DFT results

Calculations on Hf5Sb4 (space group P63/mcm) with MACE-MPA-0 (machine-learned potential) yield an average volume per atom of 21.8 Å^3/atom.
With PET-MAD-S 1.6+D3(BJ) (machine-learned potential), we obtain for double perovskite LiLa2NbO6 an average volume per atom of 12.6 Å^3/atom.
With LDA, we obtain for hexagonal TaWN2 (space group P-6m2) ((0001)-plane biaxial strain: -1.2%) an average volume per atom of 10.0 Å^3/atom.
Calculations on tetragonal Ba4SbTe2I (space group I4/mmm) with PBEsol yield an average volume per atom of 42.6 Å^3/atom.
In the lab, C10H24N2NiO6 (C2) at ambient pressure shows a volume of 8.98 Å³/atom (293 K, diffraction). Calculations on monoclinic C10H24N2NiO6 (space group C2) (at p = 3 GPa) with r2SCAN+rVV10 yield an average volume per atom of 7.3 Å^3/atom.
With HSE06, we obtain for Mg2GdAg (space group I4/mmm) (at 3 GPa) an average volume per atom of 21.2 Å^3/atom.
With HSE06+D3, we obtain for orthorhombic carbon disulfide (space group Cmce) an average volume per atom of 29.5 Å^3/atom.
Calculations on rhombohedral PbRhF6 (space group R-3) with PBEsol yield an average volume per atom of 15.4 Å^3/atom.
Measurements on Co2N (Pnnm) find a volume of 9.52 Å³/atom (diffraction). Calculations on orthorhombic dicobalt nitride (space group Pbcn) with HSEsol yield an average volume per atom of 8.4 Å^3/atom.
Calculations on trigonal Pd2AuTe6 (space group P-31m) with r2SCAN+rVV10 yield an average volume per atom of 24.9 Å^3/atom.
Calculations on Hf2Sn3Se10 (space group C2/m) with rev-vdW-DF2 yield an average volume per atom of 25.9 Å^3/atom.
Calculations on CaNiSi2 (space group Cmcm) with PET-OMat-S (machine-learned potential) yield an average volume per atom of 16.9 Å^3/atom.
When unstrained Nb2Se (C2/m) is measured, the volume is 18.51 Å³/atom (diffraction). With r2SCAN+D3(BJ), we obtain for tetragonal Nb2Se (space group P4/nmm) ((001)-plane biaxial strain: +1%) an average volume per atom of 19.0 Å^3/atom.
Calculations on orthorhombic Hg2Sn2Se3Te (space group Amm2) with r2SCAN+rVV10 yield an average volume per atom of 26.9 Å^3/atom.
Calculations on monoclinic MgCdHg4S6 (space group Cm) (-1.6% uniaxial strain parallel to [100]) with r2SCAN yield an average volume per atom of 25.3 Å^3/atom.
Calculations on trigonal As2SbTe3 (space group P-3m1) with r2SCAN+rVV10 yield an average volume per atom of 28.6 Å^3/atom.